First-principles data

r2SCANh gives Cu$_{16}$Ge$_{9}$Hg$_{7}$S$_{32}$ (space group #8) (spin-paired calculation) a computed bandgap energy of 1.25 eV. HSE06 gives Cs8Cd7In8MoF48 (space group Cm) a computed bandgap energy of 0.00 eV. r2SCAN gives NSc$_{6}$Zr$_{2}$ (space group #15) a computed bandgap energy of 0.00 eV. HSE06+D3 predicts that ordered ZnTe$_{0.25}$Se$_{0.75}$ (space group #215) has a computed bandgap energy of 2.17 eV. GW (G0W0@r2SCAN) predicts that S$_{2}$SeZn$_{3}$ (space group #9) (start: r²SCAN) has a computed bandgap energy of 3.31 eV. r2SCAN+rVV10 gives Ni$_{3}$Zn (space group #221) a computed bandgap energy of 0.00 eV. r2SCAN gives NaPd6Sn4 (space group P-6m2) a computed bandgap energy of 0.00 eV. HSE06 gives CrF$_{6}$Rb (space group #148) a computed bandgap energy of 2.94 eV. HSE06 gives MnGaGe (space group Immm) a computed bandgap energy of 0.00 eV. HSE06 predicts that LaMo5O8 (space group P21/c) has a computed bandgap energy of 0.25 eV. HSE06 gives NaCH$_{2}$ON$_{5}$·2H$_{2}$O (space group #15) a computed bandgap energy of 5.06 eV. r2SCAN gives SrRh2 (space group Fd-3m) a computed bandgap energy of 0.00 eV. When it is measured, the band gap is 0 eV (a metal, no gap). HSE06 predicts that Ca$_{4}$HfN$_{4}$ (space group #2) has a computed bandgap energy of 2.15 eV. HSE06 gives ordered Hg$_{0.5}$Cd$_{0.5}$Te (space group #122) a computed bandgap energy of 0.69 eV. HSE06 gives Ca$_{2}$O$_{3}$Sr (space group #164) a computed bandgap energy of 5.00 eV. HSE06 predicts that Ca7MgZr12O32 (space group Cm) has a computed bandgap energy of 5.38 eV.